MS2 run on WReS4, 2D sheet finished: work function = 4.44 eV
DFT-PBE run on InSe, sheet (remark: without LO-TO splitting) finished: highest zone-center phonon frequency = 216 cm-1
CHGNet 0.3.0 (machine-learned potential) run on NiSc2SnO6 (P-6m2) finished: lowest optical phonon at the zone centre (negative if imaginary) = 66.37 cm⁻¹
PW91 run on beta-MoSi2 (P6222), +3.6% biaxial strain in the (0001) plane finished: energy relative to the unstrained cell = 38.71 meV/atom, mean in-plane stress, positive in tension = 11.68 GPa
vdW-DF-cx run on IrRhPt6 (P-6m2) (remark: doubtful: it includes the strain energy of another functional's geometry) finished: formation energy = 0.10 eV/atom
LAK run on perovskite SrVO3, ferromagnetic configuration (remark: doubtful) finished: formation energy = -3.11 eV/atom
r2SCAN+rVV10 run on Sn2SbTaO6 (Pmm2) (remark: doubtful) finished: hole mass (harmonic mean over directions) = 2.521 m_e
DFT-PBEsol run on RuCo3NiSi10 (Cm) finished: density of states within about 0.4 eV of the Fermi level = 0.352 states/eV per atom
PET-MAD-S 1.6 (machine-learned potential) run on K3SbS4 (I-43m) finished: volume = 29.0 Å³/atom; vs observed: K3SbS4 (Cmc21): volume = 29.12 Å³/atom (diffraction)
DFT-PBEsol run on Y2Mo2O7 (Fd-3m) finished: density = 6.009 g/cm³, mean distance to the nearest neighbour = 2.068 Å, lattice constant a = 10.21 Å, mean distance from the Y site to its 8 nearest neighbours = 2.392 Å; vs observed: a = 10.23 Å (cubic pyrochlore, powder, diffraction refinement)
PET-OMat-S (machine-learned potential) run on Cd2PbGeAs4 (I-4) finished: elastic constant C44 = 27.32 GPa, Poisson's ratio (Hill average) = 0.310, longitudinal speed of sound in a polycrystal = 3.489 km/s, transverse speed of sound in a polycrystal = 1.832 km/s, elastic Debye temperature = 199.1 K
SevenNet-l3i5 (machine-learned potential) run on LiRh (P-6m2), -2% (0001) biaxial strain (remark: without LO-TO splitting) finished: highest zone-center phonon frequency = 363 cm-1